First-principles data

At the r2SCAN level, rhombohedral AgZnIn₂ (space group R3̄m, #166) (-2.4% (0001) biaxial strain) shows a unit-cell edge length a of 3.208 Å, a cell parameter along the c axis of 26.96 Å, a crystallographic density D_x of 8.351 g/cc, an avg. NN distance r_NN of 2.901 Å, a d_min(Ag–first shell) of 2.934 Å and a maximum first-shell bond length around silver of 3.208 Å.

At the r2SCAN level, trigonal Ta₂MoS₂Se₄ (space group P3m1, #156) shows a reflectivity R(λ = 589 nm) of 33.62 %, a refractive index at 589 nm of 3.644, an absorption index k at 589 nm of 0.625, a refractive index at 193 nm of 2.093 and an absorption index k at 193 nm of 2.353.

At the LDA level, VSnS2Se2 (space group Pm) (+4.5% biaxial strain in the (100) plane) shows a N(E) within ~0.2 eV of E_F of 0.614 states/eV per atom, a DOS spin polarization near E_F of 6.62 % and a highest spin moment of any atom of 0.395 Bohr magnetons.

According to rVV10, 1T-TiTe₂ (ε = +1% along [112̄0], all other strain components zero) has a N(E) within ~0.2 eV of E_F of 0.524 states/eV per atom, an avg. Fermi velocity v_F of 3.634 10⁵ m/s, an energy relative to the unstrained structure of 0.673 meV per atom and a uniaxial stress (tension positive) of 0.749 GPa.

According to r2SCAN, V2Ru4ZnSi (space group P4/nmm) (+4.5% biaxial strain in the (100) plane) has an atomic volume of 13.7 Å³ per atom.

At the PET-OMat-S (machine-learned potential) level, trigonal Al₃CoNi (space group P3m1, #156) (cell parameters taken from Al₃NiPt) shows a second-order elastic constant C44 of 63.41 GPa, a Hill-averaged Poisson ratio of 0.213, a longitudinal acoustic velocity (polycrystalline average) of 6.230 km/s, an aggregate shear-wave velocity V_S of 3.763 km/s and a Debye temperature (elastic) of 501.2 K.

According to MACE-MPA-0 (machine-learned potential), orthorhombic DyRu₂BP (space group Cmcm, #63) (-1.5% (001) biaxial strain) has an atomic volume of 14.8 Å³ per atom.

At the PET-OMat-S (machine-learned potential) level, tetragonal Co₂Ni₃Al₃ (space group P4/mmm, #123) shows a lowest optical phonon frequency at Γ (imaginary shown as negative) of 114.1 cm-1.

According to MACE-MPA-0 (machine-learned potential), orthorhombic Ir₃AgCu₂Al₂ (space group Pmmm, #47) (remark: without LO-TO splitting) has an ω_max(Γ) of 334 cm-1.

According to rVV10, hexagonal Xe (space group P6₃/mmc, #194) (under 4.5 GPa) has a reciprocal of the direction-averaged inverse hole effective mass of 0.822 m0.

According to optPBE-vdW, tetragonal FePt₄PdSb (space group P4/mmm, #123) has a N(E) within ~0.4 eV of E_F of 0.618 states/eV per atom and a highest spin moment of any atom of 3.287 Bohr magnetons.

According to MACE-MPA-0 (machine-learned potential), tetragonal ordered Ga₀.₂Al₀.₈Sb (space group I4̄m2, #119) has an atomic volume of 29.9 Å³ per atom.

According to vdW-DF3-opt2, orthorhombic CO₂ (space group Pbcn, #60) (under 8 GPa) has an atomic volume of 10.3 Å³ per atom. When CO2 (Pa-3) at ambient pressure is measured, the volume is 14.82 Å³/atom (150 K, diffraction).

At the PBEsol level, monoclinic Fe₂Pd₈Ga (space group C2/m, #12) shows a unit-cell edge length a of 13.68 Å, a b lattice parameter of 3.907 Å, a cell parameter along the c axis of 5.987 Å, a crystallographic density D_x of 11.08 g/cc, an avg. NN distance r_NN of 2.620 Å and a conventional-cell β of 104.7 degrees.

At the TASK level, tetragonal Li₃Hg₂In₃Se₈ (space group P4̄, #81) shows a reciprocal of the direction-averaged inverse hole effective mass of 0.548 m0.

According to HSE06, tetragonal KAgC₂ (space group P4₂/mmc, #131) has a theoretical electronic band gap of 3.12 eV.

According to HSE12, tetragonal La₂RhPdB₂N₂ (space group P4̄m2, #115) has a lowest optical phonon frequency at Γ (imaginary shown as negative) of 114.1 cm-1.

According to r2SCAN, CsFeI3 (space group P63/mmc) (spins alternating (0001) planes) has a theoretical lowest direct band-gap energy E_dir of 0.768 eV.

According to r2SCAN, Sr2InBi5 (space group Cmmm) (+6.75% shear strain between [100] and [010]) (remark: doubtful) has a N(E) within ~0.2 eV of E_F of 0.605 states/eV per atom and an energy relative to the unstrained structure of 11.08 meV per atom.

At the SevenNet-l3i5 (machine-learned potential) level, η-AuSn₄ (space group Ccce, #68) ([100] axis strained uniaxially by +1.2%) shows an energy relative to the unstrained structure of 0.265 meV per atom and a uniaxial stress (tension positive) of 0.262 GPa.

At the MACE-MPA-0 (machine-learned potential) level, orthorhombic Mn₅Ni₆Al (space group Immm, #71) shows a G_Hill of 57.77 GPa, an isotropic Young's modulus in the Voigt–Reuss–Hill (VRH) scheme of 154.2 GPa, a Hill-averaged Poisson ratio of 0.334, a longitudinal acoustic velocity (polycrystalline average) of 5.663 km/s, an aggregate shear-wave velocity V_S of 2.825 km/s and a Debye temperature (elastic) of 406.6 K.

At the r2SCAN+D3(BJ) level, triclinic C₃₄H₂₀F₄O₂ (space group P1̄, #2) (under 4.5 GPa) (remark: doubtful) shows a CBM effective mass of 2.00 m0.

At the SevenNet-l3i5 (machine-learned potential) level, cubic V₆NiSi (space group Pm3̄, #200) shows a ΔH_f of -0.32 eV atom⁻¹.

According to optB88-vdW, Sr2CoZnO2S2 (space group P3m1) has a magnetic moment per atom of 0.38 μ_B/atom.